Simulation summary

InGaBAlP4 (space group Pm), -2.4% uniaxial strain along [001]; RS-DDH; theoretical band gap: 1.2 eV
As2 Cd1 Cu1 Hg1 O8 (space group P1, triclinic); r²SCAN (remark: doubtful); hole mass (harmonic mean over directions): 2.485 m_e
Y2ZrAs3 (space group I4/mmm); r²SCAN; bulk modulus: 95 GPa
cubic Laves phase Cr₂Zr; GGA-PBEsol; volume: 15 Å³ per atom [experimental value: volume = 15.65 Å³/atom (diffraction)]
Cs3TaS4 (space group I-43m); r²SCAN; energy of formation: -1.5 eV per atom
In1 P3 S3 Tl4 (space group Pmm2, orthorhombic); GGA-PBEsol; bulk modulus: 30 GPa
B2 Ca1 Ga2 O7 (space group R32, rhombohedral); HSE; theoretical smallest direct gap: 5.793 eV
AgAl6 (space group C2/m); EAM (force field) (remark: without LO-TO splitting); top optical phonon: 292 cm⁻¹